| Compound | Space group | System | Method | Remark | E_vac − EF [eV] | experiment |
|---|---|---|---|---|---|---|
| tetragonal diiron arsenide (Fe2As) | P4/nmm, tetragonal | (100) surface, 8.9 Å thick layer | DFT-PBE | - | 4.6 | - |
| Pt2GeSi | Pmma | (100) surface, 9.8 Å film | DFT-PBEsol | - | 4.8 | - |
| tetragonal Nb4CoSi(101) | P4/mcc, tetragonal | 7.7 Å thick layer | DFT (r2SCAN) | - | 4.1 | - |
| trigonal Fe2Ni(0001) | P-3m1, trigonal | 4.9 Å thick layer | DFT-PBE | - | 4.1 | - |
| In6Al | - | (100) surface slab, thickness: approx. 12 Å | DFT-PBE | - | 3.9 | - |
| PbCdTe2 | P63mc | sheet, 3 layers | rVV10 | doubtful | 3.1 | - |
| orthorhombic PtSn4(110) | Ccce, orthorhombic | 8.4 Å thick layer | DFT-PBEsol | - | 4.2 | PtSn4 (orthorhombic PtSn4, Ccce): work function 4.7 eV (film, (010) face, photoemission secondary electron cut-off) |
| monoclinic TiW3(100) | C2/m, monoclinic | 13.4 Å thick layer | DFT (LDA) | - | 4.6 | - |
| germanium diselenide (GeSe2) | - | substitutional Al on the Ge site in a sheet, x_Al = 25% | DFT-PBE | - | 5.2 | - |
| tetragonal LaRhGe3(100) | I4mm, tetragonal | 6.6 Å thick layer | WC | - | 3.9 | - |
| WCrSi4 | C2/m | (100) surface, 7.7 Å film | rev-vdW-DF2 | doubtful | 4.5 | - |
| monoclinic AsGaSe2Te | Cm, monoclinic | atomically thin sheet, 2-layer-thick film | DFT (LDA) | doubtful | 5.6 | - |
| rhombohedral CuAlPBr | R3m, rhombohedral | atomically thin sheet, 2-layer-thick film | DFT (LDA) | doubtful | 4.6 | - |
| rhombohedral TiTaC(11-20) | R3m, rhombohedral | 6.2 Å thick layer | DFT-PBEsol | - | 3.4 | - |
| hexagonal CoCu(11-20) | P-6m2, hexagonal | 3.7 Å thick layer | DFT (r2SCAN) | - | 4.4 | - |
| Bi2Sb2SeSTe4 | - | Pb substituting for Sb (site 2 of 2) in a sheet, 1 in 4 | DFT-PBE | doubtful | 5.8 | - |